Calculated properties

## zinc-blende gallium mononitride [F4̄3m, cubic]
RS-DDH results
calculated minimum vertical band gap: 3.071 eV
expt.: band gap = 3.3 eV (zincblende, 0 K)

## AgYGaSn [Pmmm, orthorhombic], in the MgYGaSn lattice
PBEsol results
density of states within about 0.2 eV of the Fermi energy: 0.395 states/eV per atom
mean magnitude of the group velocity on the Fermi surface: 7.334 10⁵ m/s
ħω_p (directional average): 5.587 eV
orientation-averaged ρλ product: 13.33 10⁻¹⁶ Ω m²

## Xe [Pm-3n]
SevenNet-l3i5+D3(BJ) (machine-learned potential) results
remark: without LO-TO splitting
highest Γ-point phonon frequency: 74 cm⁻¹

## SrAgAsO₄ [Cmcm, orthorhombic]
SOGGA11 results
remark: doubtful: it includes the strain energy of another functional's geometry
ΔHf: -1.30 eV atom⁻¹

## CoCu8 [I4/mmm]
r2SCAN results
net spin moment: 0.20 μ_B/atom

## CdRh₂Zn [Fm3̄m, cubic]
PBEsol results
remark: without LO-TO splitting
highest Γ-point phonon frequency: 219 cm⁻¹

## RbTaF₆ (rubidium hexafluorotantalate(V)) [Fm3̄m, cubic]
HSE06 results
calculated Eg: 8.81 eV

## half-Heusler lithium zinc arsenide [F4̄3m, cubic], under uniaxial strain of +2% in the [110] direction, other dimensions fixed
M11 results
calculated Eg: 5.58 eV
expt.: unstrained LiZnAs (F-43m): band gap = 1.51 eV (300 K, optical absorption edge)

## LaSc2F3At6 [Cm]
HSE06+D3(BJ) results
bulk modulus B0: 35 GPa

## Ga₂Al₂P₃Sb [C2, monoclinic]
DD-r2SCANH results
calculated minimum vertical band gap: 1.913 eV

## W₂Nb [Cmmm, orthorhombic], in the W₂Mo lattice
PBEsol results
calculated Eg: 0.00 eV

## Ti2Se3 [R-3c], +0.5% biaxial strain in the (0001) plane
MACE-MPA-0 (machine-learned potential) results
E(ε) − E(0): 0.353 meV per atom
average in-plane stress (tensile positive): 0.539 GPa

## CaGa4 [I4/mmm]
PBEsol results
ΔHf: -0.39 eV atom⁻¹

## CdTe (cadmium(II) telluride)
PBEsol results
direction-averaged lattice contribution to the thermal conductivity at 300 K: 6.631 W/(m·K)
mean κ_lat of the monoisotopic crystal at T = 300 K: 6.792 W/(m·K)
expt.: thermal conductivity = 0.06 W/(cm K), or 6 W/(m K) (298 K, approximate value)

## CuPd₂In₃ [P3̄m1, trigonal]
r2SCAN results
density of states within about 0.2 eV of the Fermi energy: 0.234 states/eV per atom

## TaMn₄Ru [F4̄3m, cubic]
HSE06 results
bulk modulus B0: 286 GPa

## Ca3AsF3 [P21/m]
PBEsol results
calculated minimum vertical band gap: 0.806 eV

## Ba₂Ag₃P [Pmm2, orthorhombic]
r2SCAN+rVV10 results
density of states within about 0.2 eV of the Fermi energy: 0.406 states/eV per atom

## Nb2Pt [I4/mcm], -0.8% biaxial strain in the (001) plane
HISS+SOC results
average volume per atom: 17.2 Å3/atom

## MgCd2Zn3Te6 [Pmm2]
PBEsol results
remark: doubtful
static dielectric constant κ: 11.0

## Hf₂ZrS₄Se₂ [Cm, monoclinic]
HSE06+D3 results
average distance from Hf to its 6 nearest neighbors: 2.575 Å
average distance from Zr to its 6 nearest neighbors: 2.597 Å

## BaCa2ZnO4 [Cmmm]
r2SCAN+D4 results
effective mass of electrons: 0.68 m_0

## Ta₂AuMg [P4/mmm, tetragonal], in the Ta₂AuAl lattice
r2SCAN results
ρλ perpendicular to the c-axis: 7.751 10⁻¹⁶ Ω m²
c-axis resistivity–mean free path product: 21.38 10⁻¹⁶ Ω m²

## NiCu₂In [P4/mmm, tetragonal], in the NiCu₂Al lattice
r2SCAN+rVV10 results
net spin moment: 0.00 μ_B/atom